{"compound": "alpha-PbO2-type SnO2", "space_group": "#60", "method": "GGA-PBEsol", "calculated direct band gap [eV]": 1.261, "measured": "SnO2 (Pbcn): band gap = 3.74 eV (film, optical transmission)"}
{"compound": "CuAsO4", "space_group": "#109", "system": "(110) facet, 9.0 Å film", "method": "optB88-vdW", "calculated direct band gap [eV]": 0.429}
{"compound": "InAlTe2", "space_group": "#160", "system": "(11-20) facet, 8.1 Å film", "method": "HSE", "calculated direct band gap [eV]": 0.819}
{"compound": "MgZn4S4Se", "space_group": "#44", "system": "(100) facet, 5.8 Å film", "method": "HSEsol", "calculated direct band gap [eV]": 3.093}
{"compound": "orthorhombic-II HfO2", "system": "(010) facet, 8.2 Å film", "method": "HSE", "calculated direct band gap [eV]": 5.653, "measured": "bulk HfO2 (monoclinic, P21/c): smallest direct gap = 5.61 eV (powder, 300 K, diffuse reflectance)"}
{"compound": "Fr2NaAsBr6", "space_group": "Fm-3m", "method": "r²SCAN", "calculated direct band gap [eV]": 2.949}
{"compound": "CdSiSb2", "system": "(110) surface slab, about 9 Å thick (on the ordered crystal's own axes), with Bi for the outermost Sb", "method": "HISS", "calculated direct band gap [eV]": 0.937}
{"compound": "La3ScO6", "space_group": "#38", "system": "(010) facet, 9.3 Å film", "method": "HSE", "calculated direct band gap [eV]": 3.819}
{"compound": "InSnTe", "space_group": "R-3m", "system": "sheet, 1 layer", "method": "SG4", "calculated direct band gap [eV]": 0.268}
{"compound": "NaAuC2", "space_group": "P4/mmm", "system": "(110) surface, 5.3 Å film", "method": "HSE", "calculated direct band gap [eV]": 3.101}
{"compound": "SrSnS2", "space_group": "P21/m", "system": "(100) surface, 12.6 Å film", "method": "HSE", "calculated direct band gap [eV]": 1.698}
{"compound": "Pb4SnS4Te", "space_group": "#160", "system": "(11-20) facet, 6.3 Å film", "method": "HSE03", "remark": "doubtful: the cells may differ in a second way, such as a distortion that only some of them made, so their differences needn't come from the stated change", "calculated direct band gap [eV]": 1.038}
{"compound": "2H-WS2", "space_group": "P63/mmc", "method": "HSE06@PBE", "calculated direct band gap [eV]": 2.270, "measured": "smallest direct gap = 1.98 eV (300 K, A exciton transition energy, exciton binding not added)"}
{"compound": "ilmenite-type MgGeO3", "space_group": "R-3", "system": "(10-11) surface, 8.2 Å film", "method": "HSE", "calculated direct band gap [eV]": 4.176, "measured": "bulk MgGeO3 (Pbca): optical gap = 5.68 eV (polycrystal, 295 K, diffuse reflectance)"}
{"compound": "KNO2", "space_group": "#14", "system": "(010) facet, 4.8 Å film", "method": "GGA-PBEsol", "calculated direct band gap [eV]": 2.687}
{"compound": "Hf2SSe3", "space_group": "P2/m", "method": "HISS+SOC", "calculated direct band gap [eV]": 1.567, "hole conductivity effective mass (directional harmonic mean) [m₀]": 0.283, "measured": "Hf2SSe3 (alloy, P-3m1): band gap = 1.35 eV (300 K, optical absorption edge)"}